First-principles data

tetragonal Ti2Pt2GeSi in P-4m2, +1.5% biaxial strain in the (001) plane
functional: DFT-LDA
lowest optical phonon at the zone centre (negative if imaginary): 113.2 cm⁻¹

GeSi2O6 in C222, -2.25% biaxial strain in the (001) plane, other dimensions held
functional: DFT (PBE)
calculated smallest direct gap: 4.896 eV

Al4O5 in Cmcm, at 10 GPa
functional: DFT (PBEsol)
volume: 10 Å³ per atom

TiSO5 in Pnma, at 6 GPa
functional: DFT (PBEsol)
lattice constant a: 10.95 Å
lattice constant b: 5.154 Å
lattice constant c: 6.428 Å
density: 2.927 g/cm³
mean distance to the nearest neighbour: 1.550 Å
shortest distance from Ti to its first shell of neighbours: 1.762 Å
measured: TiSO5 (orthorhombic, Pmn21) at ambient pressure: density 2.96 g/cm³; TiSO5 (Pnma): a = 10.953, b = 5.152, c = 6.426 Å (298 K, diffraction, on the paper's own axes)

monoclinic Au10CdSn in C2, -0.75% biaxial strain in the (001) plane
functional: DFT (PBE)
density of states within about 0.4 eV of the Fermi level: 0.314 states/eV per atom
energy relative to the unstrained cell: 1.160 meV/atom
mean in-plane stress, positive in tension: -0.927 GPa

TiNiSi2 in P4/mmm, +2% biaxial strain in the (001) plane, other dimensions held
functional: DFT (PBE)
density of states within about 0.2 eV of the Fermi level: 0.494 states/eV per atom
mean Fermi velocity: 4.168 10⁵ m/s
energy relative to the unstrained cell: 10.76 meV/atom
mean in-plane stress, positive in tension: 6.485 GPa

ZrGeSi2O8 in P3m1
functional: DFT (PBE)
remark: doubtful: it includes the strain energy of another functional's geometry
formation energy: -2.4 eV per atom

rhombohedral AlBAsSb in R3m, +1.5% biaxial strain in the (0001) plane
functional: PBE+D3(BJ)
density of states within about 0.2 eV of the Fermi level: 0.160 states/eV per atom
mean Fermi velocity: 3.772 10⁵ m/s
energy relative to the unstrained cell: 2.751 meV/atom
mean in-plane stress, positive in tension: 1.536 GPa

hexagonal InAs in P6_3/mmc
functional: PBE+D3(BJ)
formation energy: 0.0 eV per atom
measured: InAs (zincblende, F-43m): formation enthalpy -57.7 kJ/mol (300 K)

orthorhombic WMoO6 in Cmm2, +2% uniaxial strain along [100]
functional: DFT (PBE)
remark: doubtful
hole mass (harmonic mean over directions): 1.927 m_e

monoclinic Ga4Al2P5As in Cm, +1% biaxial strain in the (001) plane
functional: GFN1-xTB (tight binding)
volume: 22 Å³ per atom

rhombohedral TaAsCl in R3m, at 1 GPa
functional: optB88-vdW
density of states within about 0.2 eV of the Fermi level: 0.453 states/eV per atom